First-principles data

monoclinic Se3TeW2 [C2/m], nanosheet, 2L
functional: PBE+D3(BJ)
mean distance to the nearest neighbour: 2.568 Å
height between the outermost atoms: 10.15 Å
mean spacing of the layers: 6.433 Å

rhombohedral AuCuSn2 [R3]
functional: revPBE
density of states within about 0.4 eV of the Fermi level: 0.358 states/eV per atom

Cu2ZrP2 [P-3m1], (0001) surface, 12.2 Å film
functional: LDA (VWN)
theoretical band gap: 0.00 eV

rhombohedral BiI6Y [R3], nanosheet, 1-layer-thick film
functional: LDA
cleavage energy: 0.13 J/m²

orthorhombic As5Ga4In [Imm2]
functional: SevenNet-l3i5 (machine-learned potential)
formation energy: -0.32 eV per atom

CoNiSi4 [C2/m], (100) surface, 6.2 Å film
functional: optB88-vdW
work function: 5.04 eV

In3Se2S [Cm], sheet, 1 layer
functional: PET-OMAD-S+D3(BJ) (machine-learned potential)
cleavage energy: 0.48 J/m²

monoclinic GeN8Si5 [Pm], carbon on the nitrogen site (C(N)) (site 8 of 8), 6.25% C doping
functional: r2SCAN
net spin moment of the cell: 0.999 μB
largest spin moment on one atom: 0.389 μB

monoclinic C2N2NbTa7 [Pm]
functional: MS2
remark: doubtful: it includes the strain energy of another functional's geometry
formation energy: -0.73 eV per atom

monoclinic CaSi4Sr [P2/c]
functional: SCAN
remark: doubtful
density of states within about 0.4 eV of the Fermi level: 0.261 states/eV per atom

MoNi, (101) thin film, approx. thickness: 11 Å, orientation: {111} (parent cubic basis), substitution: Co for outermost Ni
functional: LDA
density of states within about 0.2 eV of the Fermi level: 1.045 states/eV per atom

monoclinic Al6As2P3Sb [C2], (100) slab, thickness t = 6.0 Å
functional: SevenNet-0 (machine-learned potential)
surface energy: 0.72 J/m²

SnGe2SiO8 [Pm]
functional: HSE06@PBE
theoretical band gap: 3.21 eV

cubic N2O6Zn [Pa-3], gallium on the zinc site (Ga(Zn)), 1 out of 4
functional: revPBE
theoretical widest gap near the Fermi level: 3.271 eV
theoretical gap between filled and empty levels: 0.000 eV

rhombohedral GeNi4Si3 [R3], aluminum on the germanium site (Al(Ge)), 1 out of 4
functional: LDA
density of states within about 0.4 eV of the Fermi level: 0.376 states/eV per atom

Zr2InC MAX phase [P63/mmc], neutral In vacancy, 32-atom cell, from the pure elements
functional: PBEsol
formation energy: 2.75 eV

trigonal GeSi4Sn [P3m1], (11-20) slab, slab thickness 4.0 Å, H-passivated
functional: r2SCAN
ionization energy: 5.20 eV

monoclinic GeN8Si4Zr [Pm]
functional: GFN1-xTB (tight binding)
remark: doubtful
electron effective mass: 3.62 electron masses

orthorhombic MoTaZr [Cmmm]
functional: SevenNet-l3i5 (machine-learned potential)
formation energy: 0.11 eV per atom

trigonal S3Se5W4 [P3m1], neutral tungsten monovacancy (V(W)) (site 1 of 4), pure-element reservoirs, 36-atom supercell
functional: MACE-MPA-0+D3(BJ) (machine-learned potential)
formation energy: 3.70 eV

rutile O2Sn [P4_2/mnm], (001) slab, thickness t = 8.0 Å
functional: PBEsol
ionization energy: 6.46 eV
measured: O2Sn (P42/mnm): ionisation energy 7.9 eV

rhombohedral CSZn3 [R32], neutral sulfur monovacancy (V(S)), pure-element reservoirs, 30-atom supercell
functional: PBE
formation energy: 2.91 eV

Cl8Li6V Suzuki phase
functional: rSCAN
magnetic moment: 0.20 μB per atom

orthorhombic AlAsInP [I2_12_12_1]
functional: PBE+D4
hole mass (harmonic mean over directions): 0.304 m_e

monoclinic AlAsMn2 [P2_1], (100) slab, thickness t = 14.1 Å
functional: r2SCAN
magnetic moment: 1.36 μB per atom

ZrTiP2Cl2 [Pm], sheet, 3 layers
functional: LDA
theoretical smallest direct gap: 0.913 eV

Zn5SSe3Te [Imm2], (010) surface, 8.0 Å film
functional: PBE
theoretical smallest direct gap: 1.869 eV

tausonite (O3SrTi), potassium on the strontium site (K(Sr)), 1 out of 7
functional: PBE
lattice constant a: 3.944 Å
mean distance from the doped site to its 12 nearest neighbours: 2.840 Å
change in volume per atom: 0.219 %

3R-MoSe2 [R3m]
functional: HSE06
theoretical band gap: 1.22 eV
measured: MoSe2 (3-layer polytype, R3m): optical gap 1.51 eV (nanostructure, 2 layers, photoluminescence)

monoclinic Cu5MgS6 [Cm], aluminum on the copper site (Al(Cu)) (site 1 of 5), 10% Al doping
functional: PBE
density of states within about 0.4 eV of the Fermi level: 0.692 states/eV per atom

monoclinic AlAs3Ga3Sb [Cm]
functional: PBEsol
volume: 24.4 Å³ per atom

PbSe [Cmcm]
functional: HSE06@PBE
theoretical band gap: 1.14 eV
measured: PbSe (Fm-3m): band gap 0.28 eV (direct)